DFT results

Formula, Space group, Case, measured, Functional, Remark, Result
corundum-type Mg4Nb2O9, -, small hole polaron, -, DFT-r2SCAN, -, self-trapping energy EST 0.83 eV; level energy relative to the VBM (E − E_VBM) 2.19 eV; lattice deformation energy 1.36 eV; hopping barrier 0.27 eV
Co2MnGe, Fm-3m, "neutral cobalt-site vacancy, Co-rich", -, DFT-r2SCAN, -, ΔEf without atomic relaxation 1.35 eV; change in total magnetic moment -2 Bohr magnetons
Sr(SeH)I, P6_3mc, -, -, r2SCAN+rVV10, -, shortest H–Se bond length 1.46 angstrom; shortest Sr–Se bond length 3.05 angstrom; shortest H–I bond length 3.22 angstrom
h-ZrRuP, P-62m, -, "band gap = 0 eV (a metal, no gap)", DFT-r2SCAN, -, calculated band gap Eg 0.0 eV
sapphire (Al2O3), -, vacancy–hydrogen defect pair (V_O–H_i), -, DFT-r2SCAN, -, binding energy Eb for V_O^+2 + H_i^+1 → (V_O–H_i)^+3 (energy cost of separating the pair) -0.15 eV; binding energy Eb for V_O^0 + H_i^-1 → (V_O–H_i)^-1 (energy cost of separating the pair) 0.48 eV; binding energy Eb for V_O^-2 + H_i^-1 → (V_O–H_i)^-3 (energy cost of separating the pair) 0.64 eV
(2-10) ZnIn3AsTe4 surface, P1, "outermost layer Te, subsurface ZnIn3AsTe3, from the bulk band edges", -, r2SCAN+rVV10, -, ionisation energy 5.5 eV
low quartz (SiO2), -, arsenic substituting for silicon, -, PBE0, -, metastable ε(+1/0) − Ev 4.84 eV; metastable acceptor ionization energy (0/-1) 4.72 eV
Cd4BeSe5, I-4, "lithium substituting for beryllium, defect formation energy minimized over growth conditions", -, r2SCAN+rVV10 with HSE06 band edges, -, formation energy for EF in the middle of the band gap 0.36 eV
(111) SmTl3 surface, Pm-3m, "outermost layer SmTl3, subsurface SmTl3", -, DFT-r2SCAN, -, isotropic surface stress f (tensile positive) 1.5 N/m
CsMgH3, R-3m, "(01-12) surface, ending in half a plane of H over Cs, from the bulk band edges", -, DFT-HSE06, -, ionisation energy 4.7 eV
ThNiSn, F-43m, "(111) surface, ending in Th over Ni, from the bulk band edges", -, DFT-r2SCAN, -, electron affinity (EA) 2.1 eV
(01-12) huntite-type TbFe3(BO3)4 surface, -, "outermost layer O, subsurface TbBO (out of TbFeB2O2) and O, from the bulk band edges", -, r2SCAN+U, 4f levels left out, ionisation energy 7.0 eV
(20-1) Sn2GeF8 surface, C2/m, "outermost layer F, subsurface F and 2 F, from the bulk band edges", -, DFT-HSE06, -, electron affinity (EA) 3.0 eV
ScSe2, C2/m, "iodine substituting for selenium, 4i, frac. coords. 0.19 0 0.72, growth conditions minimizing the defect's E_form", -, r2SCAN with HSE06 band edges, -, formation energy for EF in the middle of the band gap 1.90 eV
(100) Ti6Ga2O surface, Fm-3m, "outermost layer Ti4O, subsurface Ti2Ga2, from the bulk band edges", -, DFT-r2SCAN, -, electron affinity (EA) 4.0 eV
(10-10) SrHgSn surface, P6_3mc, "outermost layer half a plane of Sr, subsurface HgSn", -, DFT-r2SCAN, -, isotropic surface stress f (tensile positive) 0.3 N/m